How well do first-principles methods describe C4H10K2O12P4Zn2 (P-1)?

Volume: lab: 11.18 Å³/atom (293 K, diffraction) | calculated: r2SCAN+rVV10 10.93 Å³/atom